DFT-LDA run on Zn6AgBa (P4/mmm, no. 123) finished: volume = 18.6 Å³ per atom
r2SCAN meta-GGA run on Pt7Mn3 (C2/m, no. 12), -3% uniaxial strain along [010] finished: volume = 14.9 Å³ per atom
DFT (PBEsol) run on Ga2CaSr2As4 (C2/m, no. 12), -3.6% biaxial strain in the (001) plane finished: volume = 23.5 Å³ per atom
PET-OMat-S (machine-learned potential) run on Fe9PdPt2 (P4/mmm, no. 123), -1.5% uniaxial strain along [001] finished: volume = 13.0 Å³ per atom
HSE06+D3 run on CH3GeNO (Pnma, no. 62), at 6 GPa finished: volume = 9.8 Å³ per atom
rVV10 run on C40H24S2 (P-1, no. 2), at 2 GPa finished: volume = 9.1 Å³ per atom [experiment: C40H24S2 (P-1) at ambient pressure: volume = 10.57 Å³/atom (200 K, diffraction)]
PET-OMat-S (machine-learned potential) run on SnPdAg2 (P3m1, no. 156) finished: volume = 19.2 Å³ per atom
PET-OMat-S (machine-learned potential) run on ZnHg5Se5Te (P3, no. 143) finished: volume = 30.5 Å³ per atom
r2SCAN meta-GGA run on Hf3Sn3C4Ge2 (P3m1, no. 156), at 1 GPa finished: volume = 18.7 Å³ per atom
DFT (PBEsol) run on HfCe2O6 (P-3m1, no. 164) finished: volume = 12.3 Å³ per atom
DFT (PBEsol) run on Pt2TiLi (P4/mmm, no. 123) finished: volume = 14.1 Å³ per atom
PET-MAD-S 1.6 (machine-learned potential) run on BiAgSrBa (F-43m, no. 216) finished: volume = 35.4 Å³ per atom
r2SCAN meta-GGA run on V6ZrHfGe4 (Amm2, no. 38), +2.4% biaxial strain in the (001) plane finished: volume = 15.9 Å³ per atom
HSE06 hybrid DFT run on Ga2Al5P6As (R3m, no. 160), at 3 GPa finished: volume = 20.1 Å³ per atom
DFT (PBEsol) run on CrTi7 (I4/mmm, no. 139) finished: volume = 15.7 Å³ per atom
MACE-MPA-0 (machine-learned potential) run on LaIn2BiSe4 (P2/m), -2.4% biaxial strain in the (010) plane finished: volume = 30.6 Å³ per atom
PET-OMAD-S (machine-learned potential) run on In5N2Sb3 (Imm2, no. 44) finished: volume = 23.1 Å³ per atom
SG4 run on AlHg2CuSe4 (Cm, no. 8), +1% uniaxial strain along [001] finished: volume = 24.8 Å³ per atom
DFT (PBEsol) run on Ga6InAs6Sb (R3m, no. 160), at 4 GPa finished: volume = 23.0 Å³ per atom
HSE06 hybrid DFT run on Ir2RuSi2 (P-3m1, no. 164) finished: volume = 13.8 Å³ per atom
r2SCAN meta-GGA run on Al8PAs3Sb4 (C2) finished: volume = 25.6 Å³ per atom
DFT (PBEsol) run on Au2Pd4PtIr (I4/mmm, no. 139) finished: volume = 15.1 Å³ per atom
SevenNet-0+D3(BJ) (machine-learned potential) run on Bi2UO6 (P-3m1, no. 164), +2% biaxial strain in the (0001) plane finished: volume = 14.2 Å³ per atom
r2SCAN+D3(BJ) run on C6H3Cl3 (C2/c, no. 15), at 4 GPa finished: volume = 11.8 Å³ per atom